DFT results

DD-r²SCANH with spin-orbit coupling gives monoclinic KSbO<sub>2</sub> (C2/c) an excess of the least direct gap over the band gap by DD-r2SCANH of 0.00 eV.
r²SCAN+U gives Na2NiFe2O5 (C2/m) a density of 4.85 g/cm³ and an energy above competing phases of 49 meV/atom.
DFT (PBE) predicts that orthorhombic V<sub>3</sub>NiN (Cmcm) has an energy of formation of -0.6 eV/atom.
hybrid DFT (HSE06) gives cubic K<sub>2</sub>NiF<sub>6</sub> (Fm-3m) a net moment of 0.0 μB/atom.
DFT (r2SCAN) gives trigonal SrYbGa<sub>4</sub>H<sub>4</sub> (P-3m1) a shear modulus of 47.7 GPa and a Young's modulus of 111 GPa.
r²SCAN+U gives RbFeF3 (C2/c) (remark: the magnetic order is undecided) a net moment of 0.8 μB/atom. In experiments on RbFeF3 (phase not stated), the saturation moment per atom is 0.103 μB (1.46 K, weak spontaneous moment).
DFT (r2SCAN) gives orthorhombic ThPb (Pnma) a volume of 32 Å³/atom. In experiments on ThPb (I41/amd), the volume is 29.15 Å³/atom (diffraction).
DFT (r2SCAN) predicts that monoclinic Rb<sub>2</sub>NaLuF<sub>6</sub> (C2/m) has a net moment of 0.0 μB/atom.
DFT (r2SCAN) gives cubic Fe<sub>4</sub>RuRh<sub>3</sub> (Im-3m) a lead of parallel spins over the best other order of 47 meV per magnetic atom.
DFT (PBE) predicts that ZrIr3B4 (P63/m) has a density of 13.30 g/cm³, an energy above competing phases of 0 meV/atom, a cohesive energy of 7.18 eV/atom and a states at Fermi level of 0.34 per eV per atom.
DFT (r2SCAN) predicts that hexagonal Cs<sub>2</sub>InH<sub>3</sub> (P6<sub>3</sub>mc) has an energy of formation of -0.2 eV/atom.
hybrid DFT (HSE06) gives cubic Ra<sub>2</sub>BaWO<sub>6</sub> (Fm-3m) an energy of formation of -2.6 eV/atom.